First-principles data

compound, space group, case, functional, remark, result, experiment
2H-SnS₂, No. 164, -, r2SCAN+D3(BJ), -, theoretical band gap 1.76 eV, band gap = 2.1 eV (berndtite)
AlVPd2, P4/mmm, -, HISS, -, theoretical band gap 0.00 eV, -
tetragonal Ba₂Sr₂Pd, No. 123, -, HSE06 hybrid DFT, doubtful: it includes the strain energy of another functional's geometry, E_form -0.32 eV per atom, -
Sr4Br3Cl5, Pm, +1.8% shear strain between [100] and [010], DFT (PBEsol), -, εs 6.3, -
monoclinic HfSn₂Se₆, No. 12, -, HSE12, -, theoretical band gap 1.01 eV, -
tetragonal Rb₂NaLiTe₂, No. 115, -, DFT (PBEsol), -, B0 19 GPa, -
2H-WSe₂, -, +1.8% shear strain between [11-20] and [0001], HSE06+D3(BJ), -, theoretical band gap 1.49 eV, "unstrained WSe2 (2H, P63/mmc): band gap = 1.2 eV (bulk, indirect)"
Cd2Sn2AsSb3, C2, -, r2SCAN+rVV10, -, mean atomic volume 32.7 Å^3/atom, -
Ba2Zn, I4/mcm, -, DFT (PBEsol), -, E_form -0.06 eV per atom, -
rhombohedral GaTe, No. 166, -, r2SCAN+D3(BJ)-ATM, -, theoretical band gap 0.49 eV, "GaTe (monoclinic layered, C2/m): band gap = 1.66 eV (photoluminescence)"
cubic Ti₄BN₃, No. 221, -, DFT-LDA, -, B0 289 GPa, -
InAl4Sb5, I-4, -, GW (G0W0 from r2SCAN), -, theoretical band gap 1.81 eV, -
tetragonal BaAg₂Ge₂, No. 139, -, DFT (PBEsol), -, "mean density of states in a window of roughly ±0.2 eV centred on EF 0.355 states/eV per atom; direction-averaged ωp 5.272 eV; ħω_p,ab 4.694 eV; free-carrier plasma energy in the c direction 6.269 eV; bulk resistivity × MFP, directional mean 14.76 10⁻¹⁶ Ω m²; ρλ perpendicular to the c-axis 17.64 10⁻¹⁶ Ω m²", -
trigonal Ru₃AlNi₂, No. 156, -, PBEsol+DMFT, -, maximum PM-phase persistent d-shell moment 0.185 μB; max. instantaneous d moment 1.585 μB; quasiparticle mass renormalization 1.439, -
orthorhombic TiGa, No. 63, -, PET-MAD-S 1.6 (machine-learned potential), -, structural energy difference relative to the P4/mmm form 28.64 meV/atom, -
4H-SiC, No. 186, at 10 GPa, GFN1-xTB (tight binding), -, mean atomic volume 10.8 Å^3/atom, SiC (R3m) at ambient pressure: volume = 10.35 Å³/atom (diffraction)